First-principles data

Compound	Space group	Case	expt.	Method	Remark	Result
(11-20)-oriented 2H-AuAlO2 surface	-	film thickness 7.3 Å	-	AM05	doubtful: it includes the strain energy of another functional's geometry	surface formation energy 1.57 J m-2
WNi4	I4/m	(110) surface, 8.0 Å film	-	DFT-PBEsol	-	calculated band-gap energy 0.00 eV
W3MoS3Se5	No. 156	neutral Va_{Se} center (site 5 of 5), cell size N_atoms = 36	-	HSE06@PBE	doubtful	calculated max. energy gap near EF 0.652 eV
YSc3InN5	No. 160	O_{N} center (site 4 of 5), 1 in every 15 substituted	-	DFT-r2SCAN	-	calculated max. energy gap near EF 1.051 eV; calculated gap between the highest occupied and lowest unoccupied levels 0.000 eV
O1-NiO2	No. 164	-	-	DFT (LDA)	-	E_form -0.95 eV atom⁻¹
(110)-oriented zinc-blende CuCl surface	-	film thickness 16.8 Å	bulk CuCl (sphalerite, F-43m): band gap 3.4 eV (4.2 K, direct)	DFT-PBEsol	doubtful: the cells may differ in a second way, such as a distortion that only some of them made, so their differences needn't come from the stated change	calculated band-gap energy 1.37 eV
PtPdGeSi	No. 31	-	-	DFT-PBEsol	-	E_form -0.61 eV atom⁻¹
PbGe	No. 216	neutral H_{i} center, cell size N_atoms = 32	-	AM05	doubtful: the k-mesh, or the interpolation on it, may be too coarse	density of states within about 0.4 eV of the Fermi energy 0.172 states/eV per atom
(100)-oriented HfTiO4 surface	No. 51	film thickness 3.9 Å	-	WC	-	ionization potential 7.17 eV
eta-AuSn4	No. 68	-	AuSn4 (Aea2): volume 24.84 Å³/atom (diffraction)	DFT-PBEsol	-	volume per atom 24.8 Å3/atom
Pt3Te2	No. 139	isolated sheet, 3L	-	PBE+D3(BJ)	-	calculated band-gap energy 0.00 eV
WMoO6	No. 99	neutral Va_{O} center (next to 1 W), 32 atoms per supercell, pure elements as reference	-	DFT-r2SCAN	-	E_form 3.53 eV